Calculated properties

CaTaN₂ (#194) by r2SCAN+rVV10 → formation energy -1.45 eV per atom; vs measured: CaTaN2 (R-3m): formation enthalpy = -1.668 eV/atom (powder, high-temperature oxide melt drop solution calorimetry)
Na₂CdO₂ (#139) by DFT (r2SCAN) → ρ 4.18 g/cm3, signed distance to the hull of all other phases (positive above) 75 meV/atom, E_coh per atom 3.06 eV per atom
NaTl(IO₃)₂ (#146) by DFT (r2SCAN) → volume 17.5 A^3/atom
monoclinic CsSnCl3 (P21/c) by r2SCAN+rVV10 → net magnetic moment μ 0.00 μB/atom
CsHgScI6 (R3) by r2SCAN+rVV10 → DOS effective mass of electrons mde 2.04 m0, m*e along the lightest axis 1.48 m0, largest principal value of the conduction-band effective mass tensor 14.51 m0, vertical energy gap from the conduction band edge to the next band up 1.01 eV, DOS effective mass md* for holes 3.17 m0, hole effective mass in the lightest direction 2.04 m0
KSc₃Bi₂Te₂ (#166) by DFT-PBEsol → ρ(300 K) 53.7 uOhm cm
Ti3Sn4Ge2F24 (P21/c) by rev-vdW-DF2 → formation energy -2.87 eV per atom
Ti3SiN2 (P-3m1) by DFT (r2SCAN) → formation energy -1.43 eV per atom
La₆MgSn (#225) by DFT (r2SCAN) → volume 33.0 A^3/atom
K₅Li₄Au (#164) by r2SCAN, for the best-conducting or the mean polarisation → lowest plasmon energy ħω_p (highest-conductivity or averaged polarization) 3.93 eV
Sc3Pd2Bi3 (P3m1) by r2SCAN+rVV10 → net magnetic moment μ 0.00 μB/atom
Au₃TlSi (#221) by DFT (r2SCAN) → calculated band-gap energy 0.00 eV